Computed values

Within DFT (PBEsol), zinc bismuth sulfide (Zn<sub>2</sub>BiS) (space group R-3m) is found to have a theoretical VBM–CBM gap of 0.00 eV.
Zr<sub>2</sub>TiZn intermetallic (space group P4<sub>2</sub>/mmc) was studied in PBEsol+DMFT, where its largest long-lived d-shell local moment in the paramagnetic state equals 0.320 Bohr magnetons, its largest instantaneous d-shell magnetic moment equals 1.717 Bohr magnetons and its effective mass enhancement equals 1.146.
Within DFT (LDA), C<sub>2</sub>Cl<sub>4</sub>S<sub>2</sub> (space group P2<sub>1</sub>/c) (remark: without LO-TO splitting) is found to have a highest-frequency Γ mode without LO–TO splitting of 843 cm-1.
Sc3Ru2Cu (space group Cmmm) was studied in PET-OMat-S (machine-learned potential), where its lowest ω<sub>opt</sub>(Γ) (< 0 if imaginary) equals 86.61 cm-1.
Within hybrid DFT (HSE06), FrRbSeS3 (space group Cm) is found to have a theoretical VBM–CBM gap of 0.00 eV.
indium gallium aluminum arsenide (InGa<sub>4</sub>Al<sub>2</sub>As<sub>7</sub>) (space group R3m) was studied in DFT (PBEsol), where its ΔE<sub>f</sub> equals -0.32 eV/atom.
Within DFT (r2SCAN), Ni<sub>2</sub>SiO<sub>4</sub> (space group Fd-3m) ((110) in-plane biaxial strain of -0.8%) is found to have a max. atomic spin moment m<sub>s</sub> of 1.681 Bohr magnetons, an elastic strain energy of 1.461 meV/atom and a mean in-plane stress σ<sub>∥</sub> (positive = tensile) of -3.177 GPa. Measurements on unstrained Ni2SiO4 (Pnma) find an ordered moment of 2.08 μB (for Ni, 2 K, neutron powder diffraction).
Within DFT (r2SCAN), V<sub>6</sub>Mo<sub>3</sub>MnCr<sub>2</sub> intermetallic (space group Cmmm) (-1.2% uniaxial deformation along [010]) is found to have a cell volume per atom of 13.1 Å^3/atom.